Calculated properties

Formula; Space group; Case; Theory; Remark; Result; expt.
SnSi3; P3m1; -; PBEsol; -; "single-crystal elastic constant C44 35.66 GPa; Poisson's ratio (Voigt–Reuss–Hill average) 0.262; calculated Vickers hardness (empirical relation) 6.273 GPa; longitudinal wave velocity of the polycrystalline aggregate 5.961 km s⁻¹; speed of sound (shear waves, polycrystal) 3.386 km s⁻¹; θD^el 392.7 K"; -
rocksalt HfN; Fm-3m; +2.4% biaxial strain in the (110) plane; PBEsol; -; intrinsic resistivity at 300 K 12.8 μΩ-cm; unstrained HfN (Fm-3m): resistivity 33 μΩ cm (295 K, handbook value)
chalcopyrite As2CdGe; -; -; PET-OMAD-S (machine-learned potential); without LO-TO splitting; maximum zone-center phonon frequency (no LO-TO splitting) 256 cm^-1; highest zone-centre phonon 273.7 cm⁻¹ (room-temperature micro-Raman)
cubic O3Re; -; at 20 GPa; PBE; -; Fermi velocity averaged over the Fermi surface 9.308 10⁵ m/s; -
tetragonal As2BGa; P-4m2; -2.4% biaxial strain in the (001) plane; PBEsol; -; bulk elastic modulus 111 GPa; -
rhombohedral ordered Ta0.4Nb0.6; R-3m; on the lattice of Ta2Mo3; PBEsol; -; calculated band gap 0.00 eV; -
Rb3KCl4; Pm-3m; -; PBE; -; formation enthalpy -2.14 eV per atom; -
hexagonal close-packed Os; -; at 3 GPa; PET-OMAD-S (machine-learned potential); -; "single-crystal elastic constant C44 215.6 GPa; Poisson's ratio (Voigt–Reuss–Hill average) 0.240; longitudinal wave velocity of the polycrystalline aggregate 5.576 km s⁻¹; speed of sound (shear waves, polycrystal) 3.259 km s⁻¹; θD^el 449.0 K"; "Os (P63/mmc) at ambient pressure: C44 259.2 GPa (single crystal, 300 K), longitudinal speed of sound 5750 m/s (polycrystal, 293 K); Os (hcp, P63/mmc) at ambient pressure: Poisson's ratio 0.25, transverse speed of sound 3340 m/s, or 3.34 km/s; Os (hexagonal, P63/mmc) at ambient pressure: Debye temperature 500 K"
HfMoSi4; P4/mmm; -; PBEsol; -; "(ρλ)_ab 12.52 10⁻¹⁶ Ω m²; product of resistivity and electron mean free path along the c direction 29.82 10⁻¹⁶ Ω m²; Poisson's ratio (Voigt–Reuss–Hill average) 0.196; longitudinal wave velocity of the polycrystalline aggregate 6.919 km s⁻¹; speed of sound (shear waves, polycrystal) 4.256 km s⁻¹; θD^el 574.2 K"; -
epsilon-NTa; P-62m; at 6 GPa; LDA; -; average DOS within approximately ±0.2 eV of the Fermi level 0.093 states/eV per atom; -
monoclinic Al2Cu3LaO6; C2/m; -; PBEsol; doubtful; me* 0.64 m₀; -
Si-I; -; at 2 GPa; SCC-DFTB (tight binding); -; mean atomic volume 19.9 Å^3/atom; Si (Fd-3m) at ambient pressure: volume 20.02 Å³/atom (diffraction)
trigonal AlBaHSi; P3m1; -; LDA; -; mean atomic volume 19.8 Å^3/atom; -
tetragonal NRuW; P4/nmm; -; PBEsol; -; frequency of the lowest Γ-point optical mode (negative values denote imaginary frequencies) 83.10 cm^-1; -
cubic Au3Pb; Pm-3m; on the lattice of Pd3Pb; PBEsol+SOC; doubtful; Fermi velocity averaged over the Fermi surface 8.241 10⁵ m/s; -
trigonal GaInN3Sc; P3m1; -; PBEsol; -; me* 0.37 m₀; -
zinc-blende GaSb; F-43m; +1.5% uniaxial strain along [111]; PBE0; -; calculated Eg^dir 1.411 eV; unstrained GaSb (F-43m): band gap 0.67 eV
cubic AgLi3; Pm-3m; -; r2SCAN+D4; -; calculated band gap 0.00 eV; -
cubic AsGa; -; -2.4% uniaxial strain along [110]; PET-OMAD-S (machine-learned potential); -; "elastic strain energy 4.220 meV atom⁻¹; uniaxial stress (+ tensile, − compressive) -2.517 GPa"; -
TiNiSi; F-43m; -; PET-OMAD-S (machine-learned potential); without LO-TO splitting; maximum zone-center phonon frequency (no LO-TO splitting) 341 cm^-1; -
B1 SrTe; -; -1% uniaxial strain along [001]; PBEsol; -; "frequency of the lowest Γ-point optical mode (negative values denote imaginary frequencies) 117.8 cm^-1; lattice thermal conductivity (κxx + κyy + κzz)/3 at room temperature 9.754 W/m·K; lattice thermal conductivity perpendicular to the c axis at room temperature 9.223 W/m·K; phonon thermal conductivity along the c-axis at room temperature 10.82 W/m·K; mean κ_lat of the monoisotopic crystal at room temperature 10.07 W/m·K"; -
beta-Sn; -; -; PBEsol; without LO-TO splitting; maximum zone-center phonon frequency (no LO-TO splitting) 132 cm^-1; highest zone-centre phonon 125.1 cm⁻¹ (beta-Sn, body-centred tetragonal, 300 K, Raman scattering)
delafossite CuGaO2; R-3m; -; PBEsol; -; mean atomic volume 10.9 Å^3/atom; volume 11.32 Å³/atom (diffraction)
2H delafossite AlCuO2; -; -; PBEsol; -; "ρ_calc 5.124 g/cm³; average nearest-neighbour interatomic distance 1.869 Å; a 2.851 Å; lattice parameter c 11.29 Å; average Al-site bond length (6 nearest neighbors) 1.908 Å"; "a = 2.863, c = 11.314 Å; AlCuO2 (delafossite, R-3m): density 5.06 g/cm³"